GGA-PBEsol run on rhombohedral InF3 (indium(III) fluoride) in R-3c, No. 167 finished: volume = 15.0 Å³/atom [measured: volume = 15.19 Å³/atom (diffraction)]
r²SCAN run on ScGa3Al2N6 in P3m1 finished: calculated smallest direct gap = 3.117 eV
PET-OMat-S (machine-learned potential) run on trigonal PtAs2O6 in P-31m, No. 162 (remark: without LO-TO splitting) finished: highest zone-center phonon = 608 cm-1
GGA-PBEsol run on orthorhombic NaZnHCl2 in Pmmm, No. 47, under 15 GPa pressure finished: electron effective mass = 0.69 m_e
GGA-PBEsol run on tetragonal ordered K0.25Li0.75H2N in I-4, No. 82 finished: volume = 10.4 Å³/atom
GGA-PBE run on Ti5C2N3 in R-3m finished: density = 5.168 g/cm³, mean distance to the nearest neighbour = 2.132 Å, lattice constant a = 3.028 Å, lattice constant c = 37.08 Å, mean distance from the Ti site to its 6 nearest neighbours = 2.141 Å
PET-OMat-S (machine-learned potential) run on tetragonal Fe3Pd2 in I4/mmm, No. 139 finished: shear modulus (Hill average) = 28.13 GPa, Young's modulus (Hill average) = 78.63 GPa, elastic constant C11 = 225.7 GPa, elastic constant C12 = 36.79 GPa, elastic constant C13 = 112.5 GPa, elastic constant C33 = 185.2 GPa
GGA-PBEsol run on orthorhombic Mn5FeSi2 in Amm2, No. 38 (remark: doubtful: it relaxed to a cell whose proportions differ from the given one's by over 8%) finished: density of states within about 0.2 eV of the Fermi level = 1.060 states/eV per atom, spin polarisation near the Fermi level = 21.44 %, largest spin moment on one atom = 1.517 μB